Calculated properties

compound	space group	system	method	remark	result	experiment
manganese aluminium boride MAB phase	-	-2.4% uniaxial strain parallel to [100]	PBE	-	DOS within ~0.2 eV of EF 0.487 states/eV per atom; spin polarization around the Fermi energy 41.97 %; largest single-site spin moment (m_max) 0.470 μ_B; strain energy per atom 5.722 meV atom⁻¹; uniaxial stress σ (positive in tension) -8.548 GPa	unstrained Mn2AlB2 (Cmmm): ordered moment = 0.71 μB (for Mn, at 1.6 K, by neutron diffraction)
Al2CoRu	#123	constrained to the RuRhAl2 lattice	LDA	-	DOS within ~0.2 eV of EF 0.628 states/eV per atom; Fermi-surface average of vF 3.892 10⁵ m/s; largest single-site spin moment (m_max) 0.000 μ_B	-
MoTi3N2	#44	-1.5% uniaxial strain parallel to [010]	MS2	-	DOS within ~0.2 eV of EF 0.647 states/eV per atom	-
Zr4C3N	Pm-3m	-	r2SCAN+rVV10	-	DOS within ~0.2 eV of EF 0.177 states/eV per atom	-
Re2TaTi	#47	+1% biaxial strain parallel to (010)	PBEsol	-	DOS within ~0.2 eV of EF 0.503 states/eV per atom; strain energy per atom 3.652 meV atom⁻¹; average in-plane normal stress (+ tensile, − compressive) 3.934 GPa	-
W2CGe	#166	-	r²SCAN	-	DOS within ~0.2 eV of EF 0.543 states/eV per atom; Fermi-surface average of vF 4.632 10⁵ m/s	-
ordered Sn0.5Ge2.5Pb2	#44	-	PBEsol	-	DOS within ~0.2 eV of EF 0.143 states/eV per atom	-
NbPtSe2Te2	P2/m	-	r2SCAN+rVV10	-	DOS within ~0.2 eV of EF 0.665 states/eV per atom	-
ordered Sn0.4Si0.1Ge0.5	#44	+1.5% uniaxial strain parallel to [010]	PBE	-	DOS within ~0.2 eV of EF 0.110 states/eV per atom; strain energy per atom 1.479 meV atom⁻¹; uniaxial stress σ (positive in tension) 1.103 GPa	-
CuZnNi2	#225	-	PBE	doubtful	DOS within ~0.2 eV of EF 0.279 states/eV per atom	-
Al2SrGeO6	#123	at a pressure of 2 GPa	WC	-	DOS within ~0.2 eV of EF 0.677 states/eV per atom	-
Sr4AuInN2	Amm2	-	PBEsol	-	DOS within ~0.2 eV of EF 0.277 states/eV per atom	-